First-principles data

Formula & Symmetry & Theory & Volume [Å³ per atom] & experimental value \\
\hline
Sr$_{7}$LaTi$_{2}$V$_{6}$O$_{24}$ & R$\bar{3}$m & DFT (r2SCAN) & 11.5 & - \\
Fe$_{3}$Ni$_{3}$Sb$_{4}$ & Pm & r2SCAN+rVV10 & 16.4 & - \\
vanadium dioxide(M2) & C2/m & r2SCAN+U & 9.9 & volume = 11.42 Å³/atom (diffraction) \\
ZrAsF & Pnma & r2SCAN+rVV10 & 16.1 & - \\